First-principles data

Calculations on triclinic La4Bi2O9 [P1, no. 1] (carriers: electrons) with HSE06 with spin-orbit coupling where it matters, over all directions yield an effective mass of electrons of 1.58 mₑ.
Calculations on the (110) surface of C16 Zr2Ni (spin-restricted) with DFT-r2SCAN yield a γ_surf of 2.01 J/m^2.
With DFT-r2SCAN, we obtain for the (80-1) surface of monoclinic Ag4Al7 [C2/m, no. 12] a γ_surf of 0.83 J/m^2.
Calculations on trigonal Nb2NiSe4 [P-3m1, no. 164] with r²SCAN+rVV10 yield an exfoliation energy per unit area of 26.0 meV Å⁻².
Calculations on wolframite-type scandium tantalate [P2/c, no. 13] with a fit to the RPA's screening (on r²SCAN's bands) yield a range-separation parameter of the model dielectric function of 1.45 Å⁻¹.
With DFT-HSE06, we obtain for monoclinic Ba2YCoO5 [P2_1/c, no. 14] a magnetic moment per atom of 0.00 Bohr magnetons per atom.
With DFT-r2SCAN, we obtain for the (110) surface of CaRhAu [Imma] a γ_surf of 1.19 J/m^2.
With DFT-r2SCAN, we obtain for a neutral V_O center in monoclinic Cd2TeO5 [P2_1/c, no. 14] a total magnetic moment difference (cell with one vacancy minus perfect cell) of 0.00 μB.
Calculations on C15 ScAl2 with r²SCAN+rVV10 yield a cell volume per atom of 17.9 Å³ per atom.
Calculations on hexagonal Cd(SeH)Br [P6_3mc, no. 186] with r²SCAN+rVV10 yield a bulk modulus B of 24 GPa.
With r²SCAN+U, we obtain for cubic manganese nitrate (Mn(NO3)2) [Pa-3, no. 205] a G of 10 GPa and a modulus of elasticity of 28 GPa.
With PBE0, we obtain for triclinic La4RuSi5O18 [P1, no. 1] a heat of formation of -2.97 eV per atom.
Measurements on Al4C3 (R-3m) find a density of 2.95 g/cm³ (hexagonal, 298 K). With DFT-r2SCAN, we obtain for rhombohedral Al4C3 [R-3m] a mass density of 2.98 g cm⁻³ and an atomization energy per atom of 5.54 eV per atom.
With DFT-r2SCAN, we obtain for the (010) surface of orthorhombic SrCa2CdO4 [Cmmm, no. 65] a γ_surf of 0.67 J/m^2.
With DFT-r2SCAN, we obtain for a neutral V_O center in trigonal ZnRu2O6 [P321, no. 150] a total magnetic moment difference (cell with one vacancy minus perfect cell) of 0.24 μB.
With r²SCAN+rVV10, we obtain for monoclinic Ag16Hg8Sn7WSe8S24 [Cm, no. 8] a bulk modulus B of 48 GPa.
With r²SCAN+rVV10, we obtain for trigonal scandium tellurate (Sc2TeO6) [P321, no. 150] a cell volume per atom of 11.8 Å³ per atom.
Calculations on Nd2TeS2 [P-3m1] with r²SCAN+rVV10 yield a G of 25 GPa and a modulus of elasticity of 66 GPa.
With DFT-r2SCAN, we obtain for orthorhombic Dy2FeC4 [Ibam, no. 72] a mass density of 7.95 g cm⁻³, a decomposition energy ΔEd (compound minus competing phases) of 0 meV per atom and a D(EF) of 0.03 per eV per atom.
With QSGW with the vertex, we obtain for orthorhombic YAlN2 [Pmc2_1, no. 26] a vertex-corrected QSGW band gap of 3.37 eV and a lowest direct QP bandgap (QSGW incl. vertex correction) of 3.96 eV.
In the lab, Co2NbAl (Fm-3m) shows a saturation moment per atom of 0.3375 μB. Calculations on L21 Co2NbAl with r²SCAN+rVV10 yield a magnetic moment per atom of 0.50 Bohr magnetons per atom.
With DFT-HSE06, we obtain for Ruddlesden-Popper Ba2ZrO4 [I4/mmm] a heat of formation of -3.20 eV per atom.
Calculations on alpha-gallium oxyhydroxide with DFT-r2SCAN yield a magnetic moment per atom of 0.00 Bohr magnetons per atom.
Calculations on monoclinic Ag2HgSiSeS3 [Cm, no. 8] with DFT-HSE06 yield a computed band gap Eg of 1.34 eV.
Calculations on the (21-31) surface of hexagonal Ti5Si3C [P6_3/mcm, no. 193] with DFT-r2SCAN yield a γ_surf of 2.43 J/m^2.
With DFT-r2SCAN, we obtain for monoclinic Ge5F12 [P2_1/c, no. 14] a mass density of 3.83 g cm⁻³, a decomposition energy ΔEd (compound minus competing phases) of -1 meV per atom and an atomization energy per atom of 4.08 eV per atom.
Calculations on the (112) surface of tetragonal calcium titanate [I4/mcm, no. 140] with DFT-r2SCAN yield a γ_surf of 1.19 J/m^2.
Calculations on hexagonal Cs3Zr2I9 [P6_3/mmc, no. 194] with r²SCAN+rVV10 yield a mass density of 4.81 g cm⁻³, a decomposition energy ΔEd (compound minus competing phases) of -5 meV per atom and an atomization energy per atom of 3.36 eV per atom.
Calculations on the (10-14) surface of rhombohedral TlTbSe2 [R-3m, no. 166] (against: GaAs) with band alignment (HSE06, as a correction to r²SCAN+rVV10) (remark: 4f levels left out) yield a conduction-band discontinuity ΔEC with respect to GaAs (HSE06 hybrid functional) of 1.29 eV, a HSE06 valence band offset (hole barrier) from GaAs of -1.00 eV and a lower of the HSE06 electron and hole injection barriers from GaAs of -1.00 eV.
With DFT-r2SCAN, we obtain for the (110) surface of orthorhombic Sc2Co5B4 [Pbam, no. 55] a γ_surf of 2.26 J/m^2.
Calculations on monoclinic AlWO4 [C2/m, no. 12] with r²SCAN+U yield a bulk modulus B of 265 GPa.
With DFT-HSE06, we obtain for monoclinic bismuth magnesium titanate (Bi2MgTiO6) [Pc, no. 7] a computed band gap Eg of 3.73 eV.